First-principles data

KTiF2Cl2 in P4/mmm | MS-PBEl | density of states within about 0.4 eV of the Fermi level 0.336 states/eV per atom | spin polarisation near the Fermi level 99.92 % | largest spin moment on one atom 0.919 μB
W2S3Te in P3m1, No. 156 | PET-OMat-S+D3(BJ) (machine-learned potential) (remark: without LO-TO splitting) | highest zone-center phonon frequency 422 cm-1
LiTiRuAs in F-43m | DFT-PBEsol | calculated band gap 0.91 eV
Fe6IrRh2Au3 in C2/m | DFT-r2SCAN | net magnetic moment 1.81 μB/atom
BiNi2In2Sb in P-4m2, No. 115 | LAK (remark: doubtful: it includes the strain energy of another functional's geometry) | energy of mixing from InNiSb and InNiBi in the F-43m structure 2.643 meV/atom
Ni2CaSi2N in I4/mmm, No. 139 | DFT-r2SCAN | lowest optical phonon at the zone centre (negative if imaginary) 148.1 cm⁻¹
AgCsH2I4 in I422, No. 97 | DFT-HSE06 | lowest optical phonon at the zone centre (negative if imaginary) -69.84 cm⁻¹
GeSSe in P3m1, No. 156 | rVV10 | elastic constant C33 35.47 GPa | elastic constant C44 8.54 GPa | Poisson's ratio (Hill average) 0.303
Ag3VSe4 in P-43m | DFT-r2SCAN | formation energy -0.39 eV/atom
ZnAg2Cl4 in I-42m, No. 121 | PET-OMat-S+D3(BJ) (machine-learned potential) (remark: doubtful: it relaxed to a cell whose proportions differ from the given one's by over 8%) | volume 25.8 Å³/atom
GaPd5Zr in P4/mmm, No. 123 | optB88-vdW | density of states within about 0.2 eV of the Fermi level 0.176 states/eV per atom
Hg2Pb2SeTe3 in R-3m, No. 166, at the lattice parameters of Pb2Sn2SeTe3 | DFT-r2SCAN (remark: doubtful) | density of states within about 0.2 eV of the Fermi level 0.253 states/eV per atom
TaSi3CGe3 in R3m, No. 160 | r2SCAN-L | density of states within about 0.2 eV of the Fermi level 0.387 states/eV per atom
In2CsRbSe4 in P-6m2, No. 187 | r2SCAN+D3(BJ)+SOC | mean electron effective mass 0.18 m_e
ZrK3NaSe4 in P-43m, No. 215 | DFT-PBEsol (remark: doubtful) | hole mass (harmonic mean over directions) 5.494 m_e
ZnMg4S4Te in Imm2, No. 44 | DFT-PBEsol | volume 23.7 Å³/atom
B8 baria, +1.2% uniaxial deformation along [1-100] | SG4 | lowest optical phonon at the zone centre (negative if imaginary) 79.77 cm⁻¹ | mean electronic relative permittivity 4.680 | long-wavelength refractive index (mean over directions) 2.163; vs experimental value: unstrained BaO (cubic, Fm-3m): refractive index 1.9841 (single crystal, at 589 nm, 298 K); unstrained BaO (rocksalt, Fm-3m): electronic permittivity 3.83
CuMg in P4/mmm, No. 123 | DFT-PBEsol | volume 15.0 Å³/atom
ScAsSe3 in P2_1/m, No. 11 | optB88-vdW (remark: doubtful: it includes the strain energy of another functional's geometry) | formation energy -0.91 eV/atom
NaAlS2 in R3m | DFT-PBEsol | elastic Debye temperature 455.1 K
4H-stannic sulfide, +1% isotropic strain within the (0001) plane | DD-r2SCANH | calculated smallest direct gap 2.597 eV; vs experimental value: unstrained SnS2 (CdI2 type, P-3m1): smallest direct gap 2.88 eV (single crystal, forbidden direct transitions, optical absorption)
Al3Cr in I4/mmm, No. 139 | r2SCAN+SOC (remark: not the ground state) | net magnetic moment 0.53 μB/atom
CuAu-type copper indium disulfide | DFT (LDA) | formation energy -0.60 eV/atom; vs experimental value: CuInS2 (I-42d): formation enthalpy -221.7 kJ/mol
VHf2C in P6_3/mmc, No. 194 | DFT-HSE06 | density of states within about 0.2 eV of the Fermi level 0.570 states/eV per atom | spin polarisation near the Fermi level 10.67 % | largest spin moment on one atom 2.252 μB